DFT results

1. ordered Sn₀.₂Si₀.₈C (space group R3m): PET-OMAD-S (machine-learned potential) elastic constant C44 118.9 GPa
2. 24R-CSi: PBE mean electron mass 0.46 m_e; vs measured: CSi (phase not stated): electron mass 0.6 m_e (mean value)
3. ordered Ge₀.₂₅Si₀.₇₅ (space group P3m1), with the lattice vectors of SnSi₃: r²SCAN (remark: without LO-TO splitting) top optical phonon 438 cm-1; vs measured: Ge0.25Si0.75 (diamond-type random alloy, Fd-3m): highest zone-centre phonon 502 cm⁻¹ (film, 300 K, Raman scattering)
4. B82 InNi₂, at 6 gigapascals: PBE change in volume -3.868 %
5. CoFe₅NiPt (space group P4/mmm): MACE-MPA-0 (machine-learned potential) (remark: without LO-TO splitting) top optical phonon 231 cm-1
6. ordered Si₀.₂₅Ge₀.₇₅ (space group P-4m2), +2.4% isotropic strain within the (001) plane: PBEsol energy relative to the unstrained cell 10.52 meV/atom, mean in-plane stress, positive in tension 3.046 GPa
7. InSe₄Ta (space group P-6m2), at 2 gigapascals: r2SCAN+D3(BJ) density of states within about 0.2 eV of the Fermi level 0.760 states/eV per atom
8. CrCl3 (space group R-3), on the lattice of CrBr3: LDA theoretical band gap 1.17 eV; vs measured: unstrained CrCl3 (monoclinic layered, C2/m): optical gap 3.1 eV (optical transmission)
9. CuF₈Na₄Pd (space group P-1), +1.2% isotropic strain within the (001) plane: MACE-MPA-0+D3(BJ) (machine-learned potential) energy relative to the unstrained cell 0.805 meV/atom, mean in-plane stress, positive in tension 0.811 GPa
10. O₈Sc₂TaV (space group I-4), +1.5% isotropic strain within the (001) plane: r2SCAN+rVV10 hole mass (harmonic mean over directions) 2.140 m_e, energy relative to the unstrained cell 6.024 meV/atom, mean in-plane stress, positive in tension 5.889 GPa
11. As₆Ga₇P (space group R3m), -2.4% isotropic strain within the (0001) plane: PBE lattice constant a 3.943 Å, lattice constant c 69.98 Å, density 5.121 g/cm³, mean distance to the nearest neighbour 2.430 Å, shortest distance from Ga to its first shell of neighbours 2.385 Å, longest distance from Ga to its first shell of neighbours 2.486 Å
12. ordered Hf₀.₈Zr₀.₂N (space group Immm), +1.5% isotropic strain within the (001) plane: MS2 density of states within about 0.2 eV of the Fermi level 0.292 states/eV per atom
13. NbO₈Ru₃ (space group Cmmm), at 2 gigapascals: PBE density of states within about 0.4 eV of the Fermi level 0.530 states/eV per atom
14. HgS (space group P6₃mc), under uniaxial strain of +1% in the [11-20] direction: PBEsol volume 25.5 Å³/atom; vs measured: unstrained HgS (F-43m): volume 25.05 Å³/atom (diffraction)
15. CaSm (space group P4/mmm): PBEsol net moment 3.38 μB/atom
16. zinc-blende AlAs (space group F-43m): PBE mean electronic relative permittivity 9.593; vs measured: electronic permittivity 8.16